HSE06@PBE predicts that the (11-20) surface of Ga2AlSb3 (P3m1) (6.6 Å film) has a calculated electronic band gap of 0.6 eV.
LAK gives a neutral vacant hafnium site in HfZrC2 (#59) (32-atom supercell) a DOS near EF (about ±0.4 eV) of 0.229 states/eV per atom.
DFT-PBEsol predicts that a neutral vacant nitrogen site in TiHfCN (#160) (28-atom cell, chemical potentials of the pure elements) has an E_form of 3.0 eV.
r2SCAN+rVV10 predicts that substitutional germanium on the boron site (site 1 of 2) in boron nitride (#187) (1/18 substitution) has a total spin moment per cell of 1 μB and a largest on-site spin moment of 0.346 μB.
DFT-PBEsol predicts that ZrTaAlC (#164) has a DOS near EF (about ±0.4 eV) of 0.359 states/eV per atom.
r2SCAN+D3(BJ) predicts that a sheet of InTe (P63/mmc) (3 layers) has an ionisation energy of 5.2 eV.
WC gives a (11-20)-oriented Sn2GeSeTe2 surface (#156) (film thickness 4.3 Å) a calculated smallest valence-to-conduction band gap at the same k-point of 1.090 eV.
PET-MAD-S 1.6 (machine-learned potential) gives a (010)-oriented TiVS2 surface (#26) (film thickness 17.4 Å) a γ_surf of 1.7 J/m^2.
DFT (LDA) predicts that hexagonal Pd2Ge (#189) has a DOS near EF (about ±0.4 eV) of 0.249 states/eV per atom.
DFT-PBEsol predicts that MgCdZnTe3 (#186) has an electron band mass of 0.10 m₀.
DFT (LDA) gives Co2PdNi2 (#107) a unit-cell parameter a of 2.508 angstrom and a lattice parameter c of 17.45 angstrom.
MACE-MPA-0 (machine-learned potential) gives a (010)-oriented FeCoAs2 surface (#31) (film thickness 5.2 Å) a γ_surf of 1.2 J/m^2.
PET-OMAD-S+D3(BJ) (machine-learned potential) predicts that AlInSb2 (P-4m2) has an atomic volume of 31 Å3/atom.
DFT-PBE gives a (001)-oriented rocksalt scandium mononitride surface (#225) (film thickness 6.8 Å) a γ_surf of 1.2 J/m^2.
SevenNet-0 (machine-learned potential) gives Ba4ZrSnTi2O12 (#25) a modulus of rigidity (Hill average) of 71.72 GPa, a polycrystalline Young's modulus (Hill) of 179.3 GPa, a highest zone-center phonon frequency of the computed cell of 756.0 cm^-1, a ΔH_mix relative to Ba2SnTiO6 (Amm2) and Ba2ZrTiO6 (Amm2) of -9.884 meV atom⁻¹, a Poisson's ratio (Hill) of 0.250 and a speed of sound (longitudinal, polycrystalline) of 5.967 km s⁻¹.
DFT (LDA) gives BaSrScTaO6 (F-43m) a Debye temperature (elastic) of 563.5 K.
PBE+D4 gives substitutional tellurium on the antimony site (next to 1 Ga and 3 In) in InGaSb2 (#8) (in-plane biaxial strain of +2%, (11-20) orientation (pseudocubic {110}), 1-in-18 substitution) a DOS near EF (about ±0.4 eV) of 0.111 states/eV per atom.
SevenNet-l3i5 (machine-learned potential) gives a neutral selenium antisite on the sulfur site (site 2 of 2) in Cd5ZnS2Se4 (#156) (36-atom cell, chemical potentials of the pure elements) an E_form of 0.0 eV.
SCAN gives LaPtIn (#189) a DOS near EF (about ±0.4 eV) of 0.646 states/eV per atom.
hybrid DFT (HSE06) predicts that a (010)-oriented Al3AsSb2 surface (#44) (film thickness 6.4 Å) has an electron affinity (EA) of 4.8 eV.
DFT-PBEsol gives substitutional vanadium on the zirconium site in HfZrN2 (#187) (1/9 substitution) a substitution energy E_sub of 2.2 eV.
PBE+D3(BJ) gives a neutral tellurium antisite on the indium site in InSbSeTe2 (#160) (35-atom cell, chemical potentials of the pure elements) (remark: doubtful) an E_form of 1.1 eV.
DFT-PBE predicts that a (001)-oriented rocksalt lithium chloride surface (film thickness 12.9 Å) has an ionisation energy of 7.1 eV.
PBE+D3(BJ) gives a sheet of tungsten disulphide (#194) (5-layer) a calculated smallest valence-to-conduction band gap at the same k-point of 1.847 eV. As measured, bulk WS2 (P63/mmc) has a smallest direct gap of 1.97 eV (spectroscopic ellipsometry).
DFT (r2SCAN) gives a (100) film of silicon dioxide (~8 Å thick, outermost O replaced by S) an ionisation energy of 4.6 eV.
DFT-PBE gives substitutional niobium on the zirconium site in AuBe5-type ZrNi5 (1/4 substitution) a unit-cell parameter a of 6.676 angstrom, a doped-site bond distance d_avg, averaged over the 16 nearest neighbours of 2.763 angstrom and a change in average atomic volume of -1.247 %.
HSE06@PBE predicts that a neutral vacant oxygen site in 3R-silver indium oxide (28-atom supercell) has a calculated widest gap in the density of states around EF of 1.571 eV and a calculated gap between the highest occupied and lowest unoccupied levels of 1.571 eV. In the lab, undoped AgInO2 (3-layer polytype, R-3m) shows a band gap of 2.05 eV (powder, diffuse reflectance).
DFT-PBE predicts that the (001) surface of Cu (Fm-3m) (10.9 Å film) has a γ_surf of 1.4 J/m^2. As measured, Cu (Fm-3m) has a mean surface energy of 1.65 J/m².
DFT-PBE gives auricupride (Cu3Au) a DOS near EF (about ±0.4 eV) of 0.306 states/eV per atom.
DFT-PBE gives a (010)-oriented Ti5CN4 surface (#71) (film thickness 4.3 Å) a vacuum work function of 2.7 eV.
DFT (r2SCAN) gives a neutral Br-on-Cl antisite (site 1 of 2) in Li5Cl4Br (I4/mmm) (50-atom cell, from the pure elements) an E_form of 0.5 eV.
r2SCAN+rVV10 gives a neutral selenium antisite on the palladium site in palladium diselenide (#61) (Se-rich environment, 24 atoms per supercell) an E_form of 1.5 eV.